DFT results

formula  space group  case  theory  remark  result  observed
orthorhombic PdRb2S2  Immm  +1% uniaxial strain along [100], other dimensions held  PBEsol  -  calculated min. direct gap 1.536 eV  -
1T-hafnium disulfide  -  +1.5% biaxial strain in the (0001) plane  HSE06+D3(BJ)  -  calculated Eg 1.92 eV  unstrained HfS2 (P-3m1): band gap = 1.9 eV
tetragonal MgScTi  P4/nmm  on the lattice of MgScZr  HSE06  -  calculated Eg 0.00 eV  -
KNaZrCl6  I-4  -  LDA  -  atomic volume 23.9 Å³ per atom  -
WC  Cmcm  -  mBEEF  -  ΔEf 0.46 eV per atom  WC (simple hexagonal metal sublattice, P-6m2): formation enthalpy = -0.21 eV/atom (298 K)
tetragonal AlIn2N3  I-4m2  +0.75% biaxial strain in the (001) plane  r2SCAN  -  atomic volume 13.8 Å³ per atom  -
hexagonal NbPdSi  P6_3/mmc  -  rSCAN  -  atomic volume 15.2 Å³ per atom  -
orthorhombic InKO2  Pna2_1  -  TM  -  electron band mass 0.34 m₀  -
NiAs-type magnesium telluride  P6_3/mmc  +1% biaxial strain in the (0001) plane  r2SCAN  -  strain energy per atom 1.766 meV/atom; avg. in-plane stress (+ = tension) 1.057 GPa  -
triclinic Al2As5Ga2In2Sb  P1  -  LDA  -  ΔEf -0.30 eV per atom  -
trigonal Pt3Se10SnZr  P3m1  -  rVV10  -  bulk modulus B0 46 GPa  -
Cs2HgTe2  I4/mmm  -  PBEsol+D3(BJ)  -  hole effective mass mh* harmonically averaged over directions 0.703 m₀  -
cubic germanium diarsenide  Pa-3  on the lattice of SiAs2  r2SCAN  -  average DOS within approximately ±0.4 eV of the Fermi level 0.246 states/eV per atom  -
Ca2CdH6  Fm-3m  -  PBEsol  doubtful: the gap is so narrow that the bands may be inverted  electron band mass 0.53 m₀  -
trigonal C4HfSi2Ta  P3m1  -  r2SCAN  -  average DOS within approximately ±0.2 eV of the Fermi level 0.253 states/eV per atom  -
CsKRb2Na4Te4  I4mm  -  HLE16  doubtful  hole effective mass mh* harmonically averaged over directions 1.735 m₀  -
trirutile-type magnesium tantalate  -  -3% biaxial strain in the (001) plane  r2SCAN  -  static relative permittivity 30.3  unstrained MgTa2O6 (P42/mnm): static permittivity = 30.5 (powder, microwave dielectric measurement)
orthorhombic Se2TeZn3  Imm2  -  Stillinger-Weber (force field)  -  bulk modulus B0 75 GPa  -
SrCaPb2TeS3  Pm  -  HSE06  -  ΔEf -1.32 eV per atom  -
anticotunnite lithium oxide  -  -0.5% uniaxial strain along [010]  HISS  -  calculated Eg 8.66 eV  unstrained Li2O (Fm-3m): band gap = 8.0 eV (single crystal)
YZnIn2  P4/mmm  -  TPSS  doubtful: it includes the strain energy of another functional's geometry  ΔEf -0.41 eV per atom  -
tetragonal LiO4SbZn  I-4  -  r2SCAN  -  ΔEf -1.63 eV per atom  -
rhombohedral GdLiO2  R-3m  -  r2SCAN  -  hole effective mass mh* harmonically averaged over directions 1.236 m₀; Voigt–Reuss–Hill shear modulus 21.84 GPa; modulus of elasticity (Hill average) 61.06 GPa; C11 184.7 GPa; C12 58.91 GPa; C13 49.74 GPa  -
trigonal Cu2SrZn2Zr  P-3m1  -  PBEsol  -  Poisson's ratio (Voigt–Reuss–Hill average) 0.324; polycrystalline longitudinal sound velocity 4.051 km s⁻¹; vt (polycrystal) 2.066 km s⁻¹; Debye temperature (elastic) 257.0 K  -